Computed values

Task: estimate the r²SCAN+U result for Li4Cr3(CO3)6 (space group P-1).
Answer: μ_0M_s 0.38 T

Q: What does DFT-r2SCAN give for Ti2CrIr5 (space group Pbam)?
A: The μ_0M_s is 0.31 T and the electron spin polarisation at εF is 20 %.

Q: What does DFT-r2SCAN give for Hf4Mn7Ge6 (space group Im-3m)?
A: The μ_0M_s is 0.58 T and the electron spin polarisation at εF is 4 %.

Q: What does DFT-r2SCAN give for C15 NpFe2?
A: The μ_0M_s is 0.016 T and the electron spin polarisation at εF is -84 %.
In experiments on NpFe2 (Fd-3m), the saturation moment per atom is 1.127 μB (polycrystal, magnetization).

Task: estimate the DFT-r2SCAN result for Li15Ta16O48 (space group R3).
Answer: μ_0M_s 0.014 T and electron spin polarisation at εF -82 %

Task: estimate the r²SCAN+rVV10 result for Ba2Cu2USe5 (space group C2/m).
Answer: μ_0M_s 0.090 T

Q: What does DFT-r2SCAN give for La3Ni (space group Pnma)?
A: The μ_0M_s is 0.036 T and the electron spin polarisation at εF is 12 %.

Task: estimate the DFT-r2SCAN result for U4Re7Si6 (space group Im-3m).
Answer: μ_0M_s 0.099 T and electron spin polarisation at εF 40 %